{"formula": "K2SbO3F", "sg": "I4mm, #107", "xc": "DFT (r2SCAN)", "unit cell dimension a [Å]": 3.933, "unit cell dimension c [Å]": 13.57, "volumetric mass density [g cm⁻³]": 4.223, "avg. NN distance r_NN [Å]": 2.174}
{"formula": "ZrTiSe4", "sg": "P2/m, #10", "case": "-3% isotropic strain within the (100) plane", "xc": "rVV10", "unit cell dimension a [Å]": 6.230, "lattice parameter b [Å]": 3.596, "unit cell dimension c [Å]": 6.232, "volumetric mass density [g cm⁻³]": 5.410, "avg. NN distance r_NN [Å]": 2.606, "shortest Zr–neighbor distance in the first coordination shell [Å]": 2.675}
{"formula": "Na4BaAs2", "sg": "R-3m", "xc": "DFT (r2SCAN)", "unit cell dimension a [Å]": 4.994, "unit cell dimension c [Å]": 26.20, "volumetric mass density [g cm⁻³]": 3.337, "avg. NN distance r_NN [Å]": 3.017}
{"formula": "NbTaSi2C4", "sg": "P3m1, #156", "case": "ε_[11-20] = -2.4%, uniaxial", "xc": "DFT (r2SCAN)", "unit cell dimension a [Å]": 3.212, "unit cell dimension c [Å]": 11.04, "volumetric mass density [g cm⁻³]": 6.458, "avg. NN distance r_NN [Å]": 1.947, "shortest Nb–neighbor distance in the first coordination shell [Å]": 2.035, "longest Nb–neighbour distance in the first coordination sphere [Å]": 2.210}
{"formula": "YHBrI", "sg": "P63mc, #186", "case": "ε_[0001] = +2%, uniaxial", "xc": "HSE06+D3", "unit cell dimension a [Å]": 3.896, "unit cell dimension c [Å]": 15.39, "volumetric mass density [g cm⁻³]": 4.869, "avg. NN distance r_NN [Å]": 2.625, "shortest Y–neighbor distance in the first coordination shell [Å]": 2.250, "longest Y–neighbour distance in the first coordination sphere [Å]": 2.250}
{"formula": "KTaO3", "sg": "Pm-3m", "experimental value": "a = 3.989 Å (single crystal), density 7.013 g/cm³ (perovskite type, X-ray cell volume)", "xc": "DFT (r2SCAN)", "unit cell dimension a [Å]": 3.990, "volumetric mass density [g cm⁻³]": 7.006, "avg. NN distance r_NN [Å]": 2.160}
{"formula": "MgTaIr2", "sg": "P4/mmm", "xc": "DFT (r2SCAN)", "unit cell dimension a [Å]": 3.003, "unit cell dimension c [Å]": 6.921, "volumetric mass density [g cm⁻³]": 15.69, "avg. NN distance r_NN [Å]": 2.727}
{"formula": "PtO", "sg": "P42/mmc, #131", "experimental value": "a = 3.046, c = 5.348 Å (tetragonal, PtS type), density 14.1 g/cm³ (tetragonal, 298 K)", "xc": "DFT (r2SCAN)", "unit cell dimension a [Å]": 3.128, "unit cell dimension c [Å]": 5.301, "volumetric mass density [g cm⁻³]": 13.52, "avg. NN distance r_NN [Å]": 2.050, "average distance between O and its 4 nearest neighbours [Å]": 2.050}
{"formula": "LiI", "sg": "P-3m1", "case": "-1% uniaxial strain along [1-100]", "experimental value": "unstrained LiI (Fm-3m): density 4.08 g/cm³ (298 K, Eu-activated)", "xc": "HSE06+D3", "unit cell dimension a [Å]": 4.581, "unit cell dimension c [Å]": 7.077, "volumetric mass density [g cm⁻³]": 3.428, "avg. NN distance r_NN [Å]": 2.729, "shortest I–neighbor distance in the first coordination shell [Å]": 2.729, "longest I–neighbour distance in the first coordination sphere [Å]": 2.814}
{"formula": "HfSn2Te6", "sg": "P-3m1", "case": "+1% biaxial strain in the (0001) plane", "xc": "r2SCAN+D3(BJ)", "unit cell dimension a [Å]": 4.104, "unit cell dimension c [Å]": 20.05, "volumetric mass density [g cm⁻³]": 6.709, "avg. NN distance r_NN [Å]": 2.934, "shortest Te–neighbor distance in the first coordination shell [Å]": 2.909, "longest Te–neighbour distance in the first coordination sphere [Å]": 2.948}
{"formula": "Zr2Ti2CN", "sg": "Cmmm, #65", "xc": "DFT (r2SCAN)", "unit cell dimension a [Å]": 7.726, "lattice parameter b [Å]": 7.010, "unit cell dimension c [Å]": 3.232, "volumetric mass density [g cm⁻³]": 5.772, "avg. NN distance r_NN [Å]": 2.164, "average distance between Zr and its 3 nearest neighbours [Å]": 2.269}
{"formula": "HfTiO4", "sg": "I41md, #109", "case": "ε_[001] = +3.6%, uniaxial", "experimental value": "unstrained HfTiO4 (Pbcn): density 7.21 g/cm³", "xc": "hybrid DFT (HSE06)", "unit cell dimension a [Å]": 6.589, "unit cell dimension c [Å]": 6.394, "volumetric mass density [g cm⁻³]": 6.947, "avg. NN distance r_NN [Å]": 1.974, "shortest O–neighbor distance in the first coordination shell [Å]": 1.932, "average lateral strain [%]": -1.169}
{"formula": "GeSi11", "sg": "P3m1, #156", "xc": "DFT (r2SCAN)", "unit cell dimension a [Å]": 3.844, "unit cell dimension c [Å]": 19.08, "volumetric mass density [g cm⁻³]": 2.595, "avg. NN distance r_NN [Å]": 2.359}
{"formula": "AlB2PAs2", "sg": "Imm2, #44", "case": "under 10 GPa", "xc": "DFT (r2SCAN)", "unit cell dimension a [Å]": 3.425, "lattice parameter b [Å]": 10.31, "unit cell dimension c [Å]": 4.984, "volumetric mass density [g cm⁻³]": 4.329, "avg. NN distance r_NN [Å]": 2.029, "shortest P–neighbor distance in the first coordination shell [Å]": 1.937}
{"formula": "GaAl2BP4", "sg": "R3m, #160", "xc": "DFT (r2SCAN)", "unit cell dimension a [Å]": 3.716, "unit cell dimension c [Å]": 36.72, "volumetric mass density [g cm⁻³]": 2.931, "avg. NN distance r_NN [Å]": 2.215, "shortest Al–neighbor distance in the first coordination shell [Å]": 2.314, "longest Al–neighbour distance in the first coordination sphere [Å]": 2.372}
{"formula": "InGaN2", "sg": "P3m1, #156", "xc": "DFT (r2SCAN)", "unit cell dimension a [Å]": 3.365, "unit cell dimension c [Å]": 5.510, "volumetric mass density [g cm⁻³]": 6.532, "avg. NN distance r_NN [Å]": 1.998, "shortest Ga–neighbor distance in the first coordination shell [Å]": 1.927, "longest Ga–neighbour distance in the first coordination sphere [Å]": 2.030}
{"formula": "ZrGaAl2", "sg": "I4/mmm, #139", "case": "under 15 GPa", "xc": "DFT (r2SCAN)", "unit cell dimension a [Å]": 3.782, "unit cell dimension c [Å]": 8.755, "volumetric mass density [g cm⁻³]": 5.700, "avg. NN distance r_NN [Å]": 2.674, "shortest Ga–neighbor distance in the first coordination shell [Å]": 2.674, "longest Ga–neighbour distance in the first coordination sphere [Å]": 2.892}
{"formula": "Cs2YbCl4", "sg": "I4/mmm, #139", "xc": "hybrid DFT (HSE06)", "remark": "doubtful", "unit cell dimension a [Å]": 5.463, "avg. NN distance r_NN [Å]": 2.945, "shortest Cl–neighbor distance in the first coordination shell [Å]": 2.732, "longest Cl–neighbour distance in the first coordination sphere [Å]": 2.761}
{"formula": "CuBiW2O8", "sg": "P1, #1", "case": "+0.5% isotropic strain within the (001) plane", "experimental value": "CuBiW2O8 (P1): a = 6.074, b = 6.083, c = 5.006 Å (crystal structure determination, on the paper's own axes)", "xc": "DFT-PBEsol", "unit cell dimension a [Å]": 5.034, "lattice parameter b [Å]": 6.052, "unit cell dimension c [Å]": 6.142, "volumetric mass density [g cm⁻³]": 7.987, "avg. NN distance r_NN [Å]": 1.874, "shortest Cu–neighbor distance in the first coordination shell [Å]": 1.834}
{"formula": "ZnGa2GeN4", "sg": "I-42m", "xc": "DFT (r2SCAN)", "unit cell dimension a [Å]": 4.524, "unit cell dimension c [Å]": 8.867, "volumetric mass density [g cm⁻³]": 6.102, "avg. NN distance r_NN [Å]": 1.906}
{"formula": "TaIrNiZn", "sg": "I-4m2", "xc": "DFT (r2SCAN)", "unit cell dimension a [Å]": 3.902, "unit cell dimension c [Å]": 7.285, "volumetric mass density [g cm⁻³]": 14.89, "avg. NN distance r_NN [Å]": 2.669}
{"formula": "WAs2", "sg": "C2/m, #12", "case": "-0.5% isotropic strain within the (001) plane", "experimental value": "WAs2 (C2/m): a = 9.085, b = 3.318, c = 7.69 Å (powder, X-ray diffraction, on the paper's own axes)", "xc": "DFT (r2SCAN)", "unit cell dimension a [Å]": 9.027, "lattice parameter b [Å]": 3.332, "unit cell dimension c [Å]": 7.728, "volumetric mass density [g cm⁻³]": 10.93, "avg. NN distance r_NN [Å]": 2.535, "shortest As–neighbor distance in the first coordination shell [Å]": 2.419}
{"formula": "B2NAs", "sg": "P-4m2, #115", "xc": "hybrid DFT (HSE06)", "unit cell dimension a [Å]": 2.971, "unit cell dimension c [Å]": 4.267, "volumetric mass density [g cm⁻³]": 4.872, "avg. NN distance r_NN [Å]": 1.772, "shortest N–neighbor distance in the first coordination shell [Å]": 1.705, "longest N–neighbour distance in the first coordination sphere [Å]": 1.705}
{"formula": "YTaN2", "sg": "R-3m", "xc": "DFT (r2SCAN)", "unit cell dimension a [Å]": 3.234, "unit cell dimension c [Å]": 16.10, "volumetric mass density [g cm⁻³]": 10.17, "avg. NN distance r_NN [Å]": 2.257}